How well do first-principles methods describe rock-salt AmP?

### Volume
| source | value | notes |
|---|---|---|
| lab | 23.29 Å³/atom | diffraction |
| rVV10 | 24.2 Å³/atom | calculated |
| r2SCAN meta-GGA | 23.71 Å³/atom | calculated |
| HSE06 hybrid DFT | 24.37 Å³/atom | calculated |
| MS-B86bl | 22.91 Å³/atom | calculated |
| PBEsol+D4 | 21.54 Å³/atom | calculated |
| DFT-LDA | 21.64 Å³/atom | calculated |
| DFT (PBEsol) | 22.33 Å³/atom | calculated |

### Lattice constant a
| source | value | notes |
|---|---|---|
| lab | 5.711 Å | - |
| lab | 5.711 Å | NaCl type |
| DFT (PBEsol) | 5.632 Å | calculated |